Simulation summary

Th3Pd20Ge6 in Fm-3m
functional: PBEsol
magnetic moment per atom: 0.00 μB per atom

BeCu2SiTe4 in I-4, H(i)
functional: the study of a defect in HSE06 (with r2SCAN's lattice and size correction)
HSE06 donor ionization energy: 1.00 eV
acceptor transition level of the defect above the valence band maximum (HSE06): 0.45 eV
deepest defect transition level measured from the nearer of the VBM and CBM (HSE06): 0.45 eV
E_f(H_i⁺, EF = E_VBM) from HSE06 referenced to H2(g): 1.56 eV

Ti2Sc3B4N3 in P6_3mc
functional: r2SCAN
ΔHf: -1.56 eV atom⁻¹

Ga3AsS3 in P222_1
functional: HSE06
calculated Eg^dir: 2.05 eV

MoBiTlO5 in P-1
functional: r2SCAN
calculated Eg^dir: 3.12 eV

Nb3Sc6C8 in P-31m
functional: LDA
magnetic moment per atom: 0.00 μB per atom

PtZnSe2 in P4_2/mmc
functional: r2SCAN+rVV10
magnetic moment per atom: 0.00 μB per atom

rock-salt SrTe
functional: r2SCAN+rVV10
V/N: 37.1 Å3/atom

rock-salt ScN
functional: PBEsol
compression modulus: 214 GPa
measured: bulk modulus 221 GPa (powder, synchrotron XRD in a diamond anvil cell to 53.9 GPa)

Ta4Si3N8 in P63/mmc
functional: TASK
calculated offset of the lowest direct gap above the band gap from the TASK meta-GGA: 0.23 eV

In2Si2O7 in Fd-3m
functional: r2SCAN
magnetic moment per atom: 0.00 μB per atom

Cu2Se in P42_12
functional: r2SCAN
V/N: 19.0 Å3/atom
measured: Cu2Se (F-43m): volume 16.60 Å³/atom (diffraction)

Ti5Cu2O11 in P-1
functional: r2SCAN+U
D_calc: 3.86 g/cc
energy relative to competing phases: 71 meV/atom

Ag5Ga3Te8 in P-4
functional: r2SCAN
ΔHf: -0.24 eV atom⁻¹

Sn2CaO3 in Pnma
functional: r2SCAN+rVV10
shear elastic modulus: 19 GPa
Young's modulus: 48 GPa

Ni4ScGe2 in P4_2/mnm
functional: r2SCAN
V/N: 13.2 Å3/atom